| formula | symmetry | case | method | remark | result | experiment |
|---|---|---|---|---|---|---|
| BeSe2Te3Zn4 | R3m, No. 160 | - | SCAN | doubtful: it includes the strain energy of another functional's geometry | formation energy -0.6 eV per atom | - |
| Ga2Sb2Se3Te3 | P2/m, No. 10 | - | r2SCAN+D3(BJ) | - | volume 27 Å³ per atom | - |
| CsPZn | P-6m2, No. 187 | -0.8% uniaxial deformation along [1-100] | r²SCAN | doubtful | electron effective mass 0.59 electron masses | - |
| MnRh3O8 | R-3m | - | PBEsol+DMFT | - | largest lasting moment of a d shell in the paramagnet 2.966 μB; largest instantaneous moment of a d shell 3.181 μB | - |
| CsGeO6Cl | P312 | - | PBEsol | - | static dielectric constant 10 | - |
| BeCdMgS4Sn | I-4, No. 82 | - | HSE06 | - | computed band gap 1.1 eV | - |
| Hg2SeSn2Te3 | R-3m, No. 166 | - | r²SCAN | - | density 7.913 g/cm³; mean distance to the nearest neighbour 3.024 Å; lattice constant a 4.338 Å; lattice constant c 42.51 Å; mean distance from the Sn site to its 6 nearest neighbours 3.113 Å | - |
| HgS4SnZn2 | I-42m, No. 121 | (001) biaxial strain, ε = -3% | PBEsol | - | hole mass (harmonic mean over directions) 1.211 m_e; energy relative to the unstrained cell 7.220 meV/atom; mean in-plane stress, positive in tension -1.623 GPa | - |
| Ca2FeMoO6 | Fm-3m, No. 225 | - | r²SCAN | - | magnetic moment 0.4 μB per atom | Ca2FeMoO6 (P21/c): net moment = 0.36 μB/atom (give or take 0.1, with Fe on 4% of the Mo sites, at 5 K, by SQUID magnetometry, on a polycrystal) |
| HgBe3S3Se | Pmm2 | - | r²SCAN | - | bulk modulus 82 GPa | - |
| CoCuTi | I4mm, No. 107 | biaxially strained by +2.4% in the (001) plane, cell otherwise fixed | MACE-MPA-0 (machine-learned potential) | - | energy relative to the unstrained cell 16.67 meV/atom; mean in-plane stress, positive in tension 8.114 GPa | - |
| HfN4Zn2Zr | P2/m, No. 10 | - | PBEsol | without LO-TO splitting | highest zone-center phonon 638 cm⁻¹ | - |
| AuBr6Cu | P-3, No. 147 | - | PET-OMAD-S (machine-learned potential) | - | volume 26 Å³ per atom | - |
| Ga2SbNAs2 | P3m1 | - | r²SCAN | - | density 5.864 g/cm³; mean distance to the nearest neighbour 2.224 Å; lattice constant a 3.381 Å; lattice constant c 24.32 Å | - |
| Cd3AlGa2Bi3Te3 | Cc | - | MS0 | doubtful: it includes the strain energy of another functional's geometry | energy relative to the Cm order with 67% unlike pairs -0.874 meV/atom | - |
| MgO3Zn2 | P3m1, No. 156 | -1.2% uniaxial deformation along [11-20] | r²SCAN | - | lowest optical phonon at the zone centre (negative if imaginary) 55.75 cm⁻¹; mean electronic relative permittivity 3.716; long-wavelength refractive index (mean over directions) 1.928 | - |